First-principles data

formula	symmetry	case	method	remark	result	observed
Ga1 Mg4 Pb1 Pt2	P-6m2, #187	-	DFT-LDA	-	R at 589 nm 56.60 %; optical constant n at 589 nm 3.021; k (589 nm) 3.417; optical constant n at 193 nm 1.188; k (193 nm) 2.062	-
Hf2 O6 Pb1 Sr1	P4/mmm, #123	-	DFT (PBEsol)	doubtful	reciprocal of the direction-averaged inverse hole effective mass 1.502 m₀	-
Br6 C18	Fdd2, #43	at a pressure of 4.5 GPa	DFT-LDA	-	atomic volume 15.1 Å3/atom	Br6 C18 (Fdd2) at ambient pressure: volume = 19.28 Å³/atom (150 K, diffraction)
Y6WS12	R-3	-2.4% biaxial strain in the (0001) plane	TASK	-	effective mass of electrons 0.92 m₀	-
Ba3 Fe1 Mn2 O9	P3m1, #156	-	r2SCAN+rVV10	-	electronic density of states near the Fermi level (within about 0.4 eV) 0.448 states/eV per atom; spin polarisation near the Fermi level 33.20 %; largest atomic spin magnetic moment 3.543 μ_B	-
Hf3 S3 Se2 Te1	P3m1, #156	-	MS1	doubtful: it includes the strain energy of another functional's geometry	E_f -1.39 eV/atom	-
Zn2Hg2S3Te	R3m	-	DFT (PBEsol)	-	E_f -0.35 eV/atom	-
cesium hexachlorouranate(IV)	P-3m1, #164	-	v2-sregTM	-	largest atomic spin magnetic moment 2.013 μ_B	-
Cu2 Lu1 Mg1	Fm-3m, #225	-	HSE06 hybrid DFT	doubtful: it includes the strain energy of another functional's geometry	E_f -0.17 eV/atom	-
Co1 Hf2 Si2	C2/m, #12	-	r2SCAN meta-GGA	-	lattice constant a 9.745 Å; unit-cell edge length b 3.844 Å; length of lattice vector c 9.308 Å; density ρ 10.24 g cm⁻³; ⟨d_NN⟩ 2.436 Å; lattice angle β of the conventional cell 118.6 degrees	-
C16F8I2	P21/c	at 4 GPa	r2SCAN+D3(BJ)	-	lattice constant a 11.73 Å; unit-cell edge length b 4.754 Å; length of lattice vector c 12.89 Å; density ρ 3.037 g cm⁻³; ⟨d_NN⟩ 1.373 Å; d_min(C–first shell) 1.216 Å	C16F8I2 (P21/c): a = 11.826, b = 5.078, c = 14.472 Å (single crystal, 123 K, single-crystal X-ray diffraction, on the paper's own axes)
Hg1 Li2 S2 Sn1 Te2	C2, #5	sheared by +1.8% between the [010] and [001] axes	DFT-LDA	-	calculated E_g (direct) 0.960 eV	-
C15 YNi2	-	-	optPBE-vdW	without LO-TO splitting	highest optical phonon frequency at Γ 245 cm⁻¹	-
Na2HgSiS3Se	Cm	-	DFT (PBEsol)	-	E_f -0.75 eV/atom	-
Ba1 Ce1 Fe1 O6 Sr1	F-43m, #216	-	r2SCAN meta-GGA	-	E_f -2.79 eV/atom	-
Ag1 F6 Ni1 Rb2	Fm-3m, #225	-	r2SCAN meta-GGA	-	E_f -2.37 eV/atom	-
Ti2Ni7	Fmmm	-	rMS-RPBEl	doubtful: it includes the strain energy of another functional's geometry	E_f -0.33 eV/atom	-
Li1 Pt1 V1 Zn1	F-43m, #216	-	PET-OMat-S (machine-learned potential)	-	lowest Γ-point phonon frequency excluding acoustic modes (imaginary reported as negative) 184.3 cm⁻¹	-
Br1 F3 Pd1 Tl2	Amm2, #38	sheared by +2.25% between the [001] and [100] axes	PBEsol+DMFT	-	maximum PM-phase persistent d-shell moment 0.018 μ_B; highest instantaneous on-site magnetic moment of the d electrons 0.772 μ_B	-
Ag2 Cl6 K1 P1	R3, #146	-	rev-vdW-DF2	-	calculated E_g (direct) 2.232 eV	-
Sr2PbSb2	Cmc21	-	DFT (PBEsol)	-	atomic volume 34.2 Å3/atom	-
Al1 C1 O1 Y1	R-3m, #166	uniaxial strain ∥ [11-20]: -2.4%	HSE06 hybrid DFT	-	calculated VBM–CBM gap 1.11 eV	-
Ga3 Sc5	P4/mmm, #123	-	MACE-MPA-0 (machine-learned potential)	doubtful: it relaxed to a cell whose proportions differ from the given one's by over 8%	atomic volume 20.8 Å3/atom	-
Pd1 Si2 V2	P4/mbm, #127	-	r2SCAN meta-GGA	-	electronic density of states near the Fermi level (within about 0.2 eV) 0.831 states/eV per atom	-